Simulation summary

PET-MAD predicts that a (103)-oriented TiTa<sub>2</sub>C<sub>3</sub> surface in Immm, orthorhombic has a ΔE<sub>ads</sub> of undissociated H<sub>2</sub>O (relaxed and computed with an ML potential) of -0.71 eV.
HSE06 hybrid DFT predicts that α-SnSe has a calculated direct band gap of 1.30 eV. In experiments on SnSe (Pnma), the smallest direct gap is 1.07 eV (orthorhombic (GeS-type, Pnma), single crystal, 20 K, photoreflectance).
DFT (PBEsol) predicts that Cu<sub>7</sub>Ag in Fm-3m, cubic (compare: elements) has a PBEsol equilibrium volume of 12.06 A^3/atom and a PBEsol formation enthalpy ΔH<sub>f</sub> at 0 K of 0.061 eV per atom.
r2SCAN meta-GGA gives the (001) surface of Ti3Re2Pt in P4/mmm a specific surface energy of 2.26 J/m².
a fit to the RPA's screening (on r²SCAN's bands) gives Sr2MgTeO6 in C2/m a reciprocal screening length of 1.47 Å⁻¹.
r2SCAN meta-GGA predicts that ThB<sub>12</sub> in Fm-3m, cubic has an atomic volume of 8.4 A^3/atom.
r²SCAN+rVV10 gives inverse trirutile Mn<sub>2</sub>TeO<sub>6</sub> in P4<sub>2</sub>/mnm, tetragonal an atomic volume of 10.7 A^3/atom.
r²SCAN+rVV10, against HSE06's band edges predicts that Mn replacing In in AgMg<sub>2</sub>InTe<sub>4</sub> in I-42m, tetragonal has an acceptor CTL w.r.t. VBM of 0.25 eV, a distance of the deepest charge transition level from the closer band edge of 0.25 eV, a photon energy ħω_max at the maximum of the defect emission band of 1.70 eV and a classical carrier capture barrier ΔE<sub>b</sub> of 7.12 eV.
r2SCAN meta-GGA predicts that the (110) surface of zinc-blende GaSb in F-43m has an adsorption energy of the undissociated NH<sub>3</sub> molecule with the r²SCAN meta-GGA of -1.06 eV.
HSE06 hybrid DFT gives LaSbTe in P4/nmm a calculated bandgap energy of 0.00 eV.
r2SCAN meta-GGA predicts that the (0001) surface of Fe4CoAl2 in R-3m has a specific surface energy of 2.17 J/m².
r2SCAN meta-GGA gives Sr<sub>3</sub>AlGe<sub>2</sub> in Pnma, orthorhombic a calculated bandgap energy of 0.00 eV.